compound, symmetry, case, functional, remark, result, observed
GaInPSb, P3m1, using the InGaAsSb cell parameters, LDA+SOC, -, density of states within about 0.2 eV of the Fermi level 0.141 states/eV per atom, -
Ga2ScYN4, Cm, -, HSE, -, calculated band gap 2.31 eV, -
Sn2PbBaO6, P4/mmm, "ε = -3% along [110], all other strain components zero", HSE06@PBE, -, calculated band gap 2.71 eV, -
ZnCd5SSe5, Cm, uniaxial strain ∥ [010]: +1.2%, r²SCAN, -, mean electron effective mass 0.11 electron masses, -
Sn2CdZnO6, R3, -, GGA-PBEsol, -, mean electron effective mass 0.15 electron masses, -
Zn4Te3S, P-43m, (001) plane strained biaxially by -1.6%, GGA-PBE, -, hole mass (harmonic mean over directions) 0.216 m_e, -
TiB, Pnma, "+1.6% biaxial strain in the (001) plane, other dimensions held", AM05, -, density of states within about 0.2 eV of the Fermi level 0.512 states/eV per atom, -
β′-ZnAg, -, -, GGA-PBE, without LO-TO splitting, highest zone-center phonon frequency 145 cm⁻¹, -
GaInTe2, -, sheet, GGA-PBEsol, without LO-TO splitting, highest zone-center phonon frequency 246 cm⁻¹, -
InScN2, R-3m, (0001) plane strained biaxially by +2%, MACE-MPA-0 (machine-learned potential), -, volume 12.5 Å³ per atom, -
B20 MnSi, -, "ε = +1.6% along [111], all other strain components zero", LDA, -, density of states within about 0.2 eV of the Fermi level 0.673 states/eV per atom; spin polarisation near the Fermi level -41.33 %; largest spin moment on one atom 1.124 μB, "unstrained MnSi (B20, P213): ordered moment 0.4 μB (for Mn, approximate, helical ordered state)"
Mg2Ge, Fm-3m, using the Mg2Sn cell parameters, PBE0@PBE, -, calculated smallest direct gap 1.227 eV, unstrained Mg2Ge (Fm-3m): smallest direct gap 1.64 eV
Ga5PAs4, R3m, (0001) plane strained biaxially by +1%, GFN1-xTB (tight binding), -, volume 24.0 Å³ per atom, -
GeTiO3, Pm-3m, -, SevenNet-0 (machine-learned potential), -, volume 11.7 Å³ per atom, -
TiMgGeO5, Amm2, (100) plane strained biaxially by +1.5%, GGA-PBEsol, -, lattice constant a 9.779 Å; lattice constant b 3.733 Å; lattice constant c 9.877 Å; density 4.141 g/cm³; mean distance to the nearest neighbour 1.901 Å; shortest distance from Mg to its first shell of neighbours 1.973 Å, -
TaZrSiGe, Pm, -, PET-MAD-S 1.6 (machine-learned potential), without LO-TO splitting, highest zone-center phonon frequency 367 cm⁻¹, -
Ti3ZrO8, Immm, -, r²SCAN, -, lattice constant a 6.084 Å; lattice constant b 6.568 Å; lattice constant c 6.636 Å; density 4.544 g/cm³; mean distance to the nearest neighbour 1.966 Å; shortest distance from Zr to its first shell of neighbours 2.072 Å, -
SrFI, P63/mmc, -, SevenNet-l3i5 (machine-learned potential), -, elastic constant C44 14.57 GPa; Poisson's ratio (Hill average) 0.281; longitudinal speed of sound in a polycrystal 3.572 km/s; transverse speed of sound in a polycrystal 1.970 km/s; elastic Debye temperature 216.9 K, -
MoTi4N5, C2/m, (001) plane strained biaxially by -1%, GFN1-xTB (tight binding), -, volume 9.2 Å³ per atom, -
ε-SnAg3, -, (010) plane strained biaxially by +4.5%, GGA-PBE, -, calculated band gap 0.00 eV, "unstrained SnAg3 (Pmmn): band gap 0 eV (a metal, no gap)"
baddeleyite-type HfO2, -, -, revPBE, -, calculated band gap 4.13 eV, band gap 5.7 eV (monoclinic)
In, R-3m, -, SevenNet-l3i5 (machine-learned potential), doubtful: it relaxed to a cell whose proportions differ from the given one's by over 8%, volume 27.7 Å³ per atom, In (I4/mmm): volume 26.02 Å³/atom (diffraction)
BaVSe3, P63/mmc, spins ferromagnetic, optB88-vdW, -, calculated band gap 0.00 eV, -
AgAuB2C2, P-3m1, -2% biaxial strain in the (0001) plane, rev-vdW-DF2, -, strain normal to the (0001) plane 1.702 %, -
Nb2TiCrN4, P2/m, -, PET-OMat-S (machine-learned potential), -, shear modulus (Hill average) 99.16 GPa; Young's modulus (Hill average) 263.8 GPa; highest zone-centre vibration of the computed cell 578.0 cm⁻¹; Poisson's ratio (Hill average) 0.330; longitudinal speed of sound in a polycrystal 7.465 km/s; transverse speed of sound in a polycrystal 3.758 km/s, -
GeSi3C3Sn, P3m1, 3 GPa, rev-vdW-DF2, -, lattice constant a 3.072 Å; lattice constant c 13.48 Å; density 4.699 g/cm³; mean distance to the nearest neighbour 1.997 Å; shortest distance from Ge to its first shell of neighbours 2.477 Å; longest distance from Ge to its first shell of neighbours 2.477 Å, -
WHfO4, Cmmm, -, r²SCAN, -, density of states within about 0.2 eV of the Fermi level 0.688 states/eV per atom, -
ZrSi2N4, Pm, -, WC, doubtful: it includes the strain energy of another functional's geometry, formation energy -1.27 eV per atom, -
Ti2Hf2Si3Ge, Pm, -, GGA-PBEsol, -, calculated band gap 0.00 eV, -
AgLi2CuS2, P-6m2, -, HSEsol, -, calculated band gap 1.30 eV, -
AlPd3Ti2Cl2, I-4m2, -, PBE+D3(BJ), -, volume 18.3 Å³ per atom, -
2H-SiC, P63mc, -, LDA, -, elastic constant C33 577.3 GPa; elastic constant C44 161.2 GPa; Poisson's ratio (Hill average) 0.165; Vickers hardness (empirical estimate) 29.95 GPa; longitudinal speed of sound in a polycrystal 12.23 km/s; transverse speed of sound in a polycrystal 7.751 km/s, "SiC (phase not stated): Poisson's ratio 0.19 (ceramic, sintered), Knoop hardness 2500 kgf/mm² (CVD), longitudinal speed of sound 11400 m/s (ceramic, sintered, high density plate, ultrasound), transverse speed of sound 7.52 km/s (ceramic, 293 K, sintered)"